## AuB3O6 (C2)
GGA-PBE results
remark: without LO-TO splitting
maximum zone-center phonon frequency (no LO-TO splitting): 1470 cm^-1

## LaAlO3 (P3m1)
revPBE results
remark: doubtful: it includes the strain energy of another functional's geometry
E<sub>form</sub>: -2.53 eV/atom
measured: La2Al2O6 (R-3c): formation enthalpy -3588 kJ/mol, or -3.7185 eV/atom (298 K)

## In<sub>2</sub>AlSb<sub>3</sub> (I-4m2, no. 119)
r²SCAN results
harmonic mean of the directional hole effective masses: 0.090 m₀

## MnGeS<sub>2</sub> (C2/m, no. 12), -1.5% biaxial strain parallel to (001), zero out-of-plane strain
WC results
total magnetic moment per atom: 0.00 μB/atom

## Hf<sub>2</sub>ZrSiO<sub>8</sub> (Cm, no. 8), pressure: 10 GPa
GGA-PBE results
first-shell Si bond distance (max.): 1.885 angstrom
volume change: -11.40 %

## Hf2ZrGeS8 (P-42m), P = 5 GPa
GGA-PBE results
remark: doubtful
harmonic mean of the directional hole effective masses: 0.957 m₀

## high-temperature hexagonal CsCuCl<sub>3</sub>
GGA-PBE results
atomic volume: 28.2 Å^3/atom
measured: CsCuCl3 (P6122): volume 26.94 Å³/atom (diffraction)

## B2 MgAg
r²SCAN results
atomic volume: 18.0 Å^3/atom
measured: volume 17.64 Å³/atom (diffraction)